Calculated properties

According to LDA, MgLaNi₂As₂ in P-3m1, no. 164 has a volume per atom of 16.5 Å^3/atom.
At the N12 level, Ti₃Pd in Pm-3n, no. 223 shows a volume per atom of 15.7 Å^3/atom.
According to SevenNet-l3i5 (machine-learned potential), Ag2MnPbTe4 in I-42m has a volume per atom of 34.6 Å^3/atom.
According to MACE-MPA-0 (machine-learned potential), TiNbVW in F-43m, no. 216 (at 3 gigapascals) has a volume per atom of 15.7 Å^3/atom.
According to optB88-vdW, β-TeO₃ (biaxial ε_∥ = -1.5%, (11-20) plane) has a volume per atom of 12.1 Å^3/atom. In experiments on unstrained TeO3 (R-3c), the volume is 11.35 Å³/atom (diffraction).
According to PBEsol, BaSrMgAs₂ in Cmc2₁, no. 36 (at 2 gigapascals) has a volume per atom of 28.2 Å^3/atom.
At the PET-OMAD-S (machine-learned potential) level, LaCuO₃ in R-3c, no. 167 shows a volume per atom of 11.5 Å^3/atom. In the lab, it shows a volume of 11.54 Å³/atom (diffraction).
According to SevenNet-0 (machine-learned potential), ordered Mg₀.₄Cd₀.₆Se₀.₆Te₀.₄ in R3m, no. 160 has a volume per atom of 31.2 Å^3/atom.
According to GFN1-xTB (tight binding), Pb₃SnTe₄ in P4/mmm, no. 123 has a volume per atom of 28.9 Å^3/atom.
At the LDA level, BaS3 in P-421m (+1.5% biaxial strain in the (001) plane) shows a volume per atom of 23.4 Å^3/atom. Measurements on unstrained BaS3 (P21212) find a volume of 24.16 Å³/atom (diffraction).
According to PET-OMat-S (machine-learned potential), LaCo2Sn2B in P4/mmm has a volume per atom of 17.6 Å^3/atom.
According to HISS, CaInAlCl₄F₂ in C2, no. 5 has a volume per atom of 25.3 Å^3/atom.